Simulation summary

Q: What does r2SCAN+rVV10 give for YbCrSb (space group P4/nmm)?
A: The V/N is 23.3 A^3/atom.

Q: What does r2SCAN+rVV10 give for SnMoSe₅ (space group P1)?
A: The V/N is 24.9 A^3/atom.

Q: What does r2SCAN give for LiPdH3 (space group Pm-3m)?
A: The V/N is 8.4 A^3/atom.

Task: estimate the r2SCAN+rVV10 result for B₂Sb (space group C2/m) (no spin).
Answer: V/N 15.6 A^3/atom

Q: What does r2SCAN give for NbO(PO₄) (space group P1̄)?
A: The V/N is 13.1 A^3/atom.
Measurements on NbO(PO4) (P4/n) find a volume of 11.97 Å³/atom (298 K, diffraction).

Q: What does r2SCAN+rVV10 give for AgCu₂AsO₄ (space group I4/mcm)?
A: The V/N is 14.2 A^3/atom.

Q: What does r2SCAN+rVV10 give for RuIrSe₄ (space group P2₁/m)?
A: The V/N is 19.1 A^3/atom.

Q: What does r2SCAN+rVV10 give for MoSe₃ (space group P1)?
A: The V/N is 22.6 A^3/atom.

Task: estimate the r2SCAN+U+rVV10 result for FeSnSe₂O₆ (space group P1).
Answer: V/N 14.0 A^3/atom

Q: What does r2SCAN+rVV10 give for MgTiTe (space group P3m1)?
A: The V/N is 27.5 A^3/atom.

Q: What does r2SCAN give for Mg₁₇In₁₀O₂₈(O₂)₄ (space group Cm)?
A: The V/N is 11.2 A^3/atom.

Q: What does r2SCAN+rVV10 give for SnSF₂ (space group P4/nmm)?
A: The V/N is 20.1 A^3/atom.